Calculated properties

Formula & Space group & System & Functional & Result & experiment \\
\hline
rhombohedral Ba2CoRuO6 & R3m & - & DFT-r2SCAN & calculated band gap 0.3 eV & - \\
ReF4 & I4/mmm & - & DFT-r2SCAN & energy of formation -2.2 eV per atom & - \\
orthorhombic NaGaTeSe & I2_12_12_1 & - & HSEsol & calculated band gap 2.5 eV & - \\
orthorhombic CaLaScO4 & Cmc2_1 & - & DFT-PBE & volume 14 Å³ per atom & - \\
monoclinic RuTcI4Cl2 & C2/m & - & r2SCAN+rVV10 & density 5.18 g/cm³; energy above competing phases 17 meV/atom; cohesive energy 3.14 eV/atom & - \\
tetragonal Sc2SnH2 & I4/mmm & - & DFT-r2SCAN & bulk modulus 87 GPa & - \\
monoclinic Rb2Pb3O7 & P2/m & - & r2SCAN+rVV10 & net moment 0.0 μB per atom & - \\
CrNiP & Pnma & - & DFT-r2SCAN & largest atomic moment 2.83 μB; magnetisation 0.99 T; size of the spin polarisation at Fermi level 75 %; lead of parallel spins over the best other order 69 meV per magnetic atom & saturation moment per atom = 0.272 μB (polycrystal, 4.2 K, SQUID magnetometry) \\
orthorhombic Ti3Mn2Si3 & Cmcm & - & DFT-r2SCAN & largest atomic moment 2.51 μB; magnetisation 0.00 T; size of the spin polarisation at Fermi level 0.0 %; lead of parallel spins over the best other order -18 meV per magnetic atom & - \\
triclinic Lu2Hf5O13 & P-1 & - & r2SCANh & net moment 0.0 μB per atom & - \\
tetragonal Mn4AsBr5 & I-4 & - & r2SCAN+U+rVV10 & calculated least direct gap 2.40 eV & - \\
cubic Ti4As3 & I-43d & - & DFT-r2SCAN & energy of formation -1.0 eV per atom & - \\
MnPtSi & Pnma & no spin & DFT-r2SCAN & bulk modulus 242 GPa & - \\
ThRhGe & I41md & - & DFT-PBEsol & volume 21 Å³ per atom & - \\
tetragonal Ba2ThS6 & P4_2/nmc & - & DFT-PBE & energy of formation -1.7 eV per atom & - \\
monoclinic K2AgF4 & - & - & DFT-PBEsol & width of the frontier d band 0.14 eV; strongest hopping in the frontier d bands 0.013 eV; dimensions in which the strong hoppings join the ions 2; spread of the frontier d orbitals' levels 0.00 eV & - \\